First-principles data

Compound	Symmetry	Case	Functional	Remark	Magnetic moment [Bohr magnetons per atom]	experimental value
Cu3Au-type MnPt<sub>3</sub>	-	-	BLYP	-	1.07	saturation moment per atom 1.03 μB (Cu3Au type, 77 K)
Ti<sub>8</sub>Fe<sub>6</sub>CoIr	I4/mmm	-	r²SCAN+rVV10	doubtful	0.13	-
Pt4Ni4Ga	I4/mmm	-	WC	-	0.19	-
Co<sub>3</sub>Ga	Pm-3m	+2% biaxial strain in the (001) plane	r2SCAN meta-GGA	-	1.19	-
Fe<sub>3</sub>Si<sub>2</sub>	R-3m	-1.5% biaxial strain in the (0001) plane	GGA-PBEsol	-	0.92	-
Pu2Rh2In	P4/mbm	+2.4% uniaxial strain along [100]	TM	-	1.95	-
FeCuSi	Cmcm	at 8 GPa	GGA-PBEsol	-	0.00	-
orthorhombic BiFeO<sub>3</sub>	-	at 6 GPa	HSE06 hybrid DFT	not the ground state	1.00	BiFeO3 (perovskite): saturation moment per atom 0.01 μB (in a saturating field, 5 K, weak ferromagnetism of canted antiferromagnet, epitaxial film, SQUID magnetometry)
Cr<sub>4</sub>AgCdSe<sub>8</sub>	F-43m	-	DFT-LDA	-	0.79	-
Sc<sub>2</sub>Fe<sub>2</sub>CoAl	C2/m	+2% biaxial strain in the (100) plane	r2SCAN meta-GGA	-	0.66	-
Cr<sub>4</sub>Cu<sub>2</sub>CN	Pmm2	+1.5% uniaxial strain along [001]	r2SCAN meta-GGA	doubtful	0.12	-
CMn2	C2/m	parallel spin alignment	PBEsol+SOC	-	1.17	-
Ca<sub>2</sub>MnI<sub>6</sub>	P-31m	at 1 GPa	CAM-B3LYP	-	0.56	-
MnFe<sub>3</sub>PdPt<sub>5</sub>	Pmm2	-	r2SCAN meta-GGA	not the ground state	1.63	-
NpAlGa	P3m1	-	GGA-PBEsol	-	1.18	-
FeCoPtNi	P2/m	-1% biaxial strain in the (100) plane	vdW-DF-C09	-	1.34	unstrained Fe0.25Co0.25Ni0.25Pt0.25 (alloy, Fm-3m): saturation moment per atom 1.456 μB (50 K, isothermal magnetization curve)
RbMgCrCl<sub>6</sub>	P312	spins alternating (10-10) planes	r2SCAN meta-GGA	-	0.00	-
NbW<sub>2</sub>Co<sub>4</sub>	I4mm	on the lattice of NbW2Mo4	MS-PBEl	-	1.17	-
MnCdAl<sub>2</sub>	I4/mmm	on the lattice of MnGaAl2	DFT-LDA	-	0.24	-
AlMnPd<sub>6</sub>	P4/mmm	-	HSE06 hybrid DFT	-	0.67	-
Co7Ge	Pmm2	-	AM05	-	1.23	-
NpAsS	P4/nmm	+0.5% biaxial strain in the (001) plane	HISS	doubtful: the k-mesh, or the interpolation on it, may be too coarse	1.25	-
MnIr<sub>3</sub>Pd	Imm2	-	r2SCAN meta-GGA	not the ground state	0.57	-
MnPd<sub>5</sub>Bi	P4/mmm	spins parallel	optB86b-vdW	-	0.64	-